Simulation summary

ScCl3 [P2_1/c, monoclinic], at a pressure of 8 GPa; GW (G0W0@r²SCAN); calculated smallest direct gap: 5.106 eV
BiS2 [C2/m, monoclinic], at a pressure of 4 GPa; DFT-PBEsol; calculated band gap: 0.81 eV [expt.: BiS2 (C2/m) at ambient pressure: optical gap = 1.1 eV (at an unstated temperature, by UV-Vis-NIR spectroscopy)]
BaPdAuGa [R3m, rhombohedral]; DFT-HSE06; calculated band gap: 0.00 eV
Zr5Tl [Cmmm, orthorhombic], +0.8% (010) biaxial strain; DFT-r2SCAN; longest distance from Zr to its first shell of neighbours: 3.218 Å; strain normal to the (010) plane: -1.064 %
SrB2PbO6 [R-3, rhombohedral]; DFT-r2SCAN; volume: 12.7 Å³/atom
cubic LaCuO3, at a pressure of 4 GPa; DFT-PBEsol; volume: 10.9 Å³/atom [expt.: LaCuO3 (P4/mmm) at ambient pressure: volume = 11.59 Å³/atom (diffraction)]
SnGe2STe2 [P-3m1, trigonal], at a pressure of 1 GPa; DFT (LDA); volume: 24.6 Å³/atom
InB3N3P [Amm2], at 4 GPa; DFT-PBEsol; calculated band gap: 0.00 eV
C6H6N2O5 [P2_1/c, monoclinic], at a pressure of 2 GPa; r²SCAN+rVV10; volume: 8.8 Å³/atom [expt.: C6H6N2O5 (P21/c) at ambient pressure: volume = 10.14 Å³/atom (150 K, diffraction)]
Sn3Br4I2 [P-3m1, trigonal], +2% (0001) biaxial strain; DFT (LDA) (remark: doubtful: the result may have an error that comes from the set-up or the analysis); electron effective mass: 0.58 m_e
Sr3SnS [Pm-3m]; optB88-vdW; bulk modulus: 37 GPa
CaPt2GaSn [P4/nmm, tetragonal]; WC; volume: 20.3 Å³/atom
C14H4S12 [P-1, triclinic], [010] axis strained uniaxially by +1%; HSE06+D3; calculated band gap: 2.14 eV
RbHg2AlTe4 [I222, orthorhombic]; vdW-DF-cx; hole mass (harmonic mean over directions): 1.016 m_e
Li2TlGaSe4 [I-42m, tetragonal]; DFT-HSE06; electron effective mass: 0.17 m_e
Hf2CrMn [Fm-3m, cubic], [111] axis strained uniaxially by -3%; DFT (LDA); density of states within about 0.2 eV of the Fermi level: 1.409 states/eV per atom; mean Fermi velocity: 3.384 10⁵ m/s; spin polarisation near the Fermi level: -39.78 %; largest spin moment on one atom: 1.328 μB; energy relative to the unstrained cell: 6.283 meV/atom; uniaxial stress, positive in tension: -3.936 GPa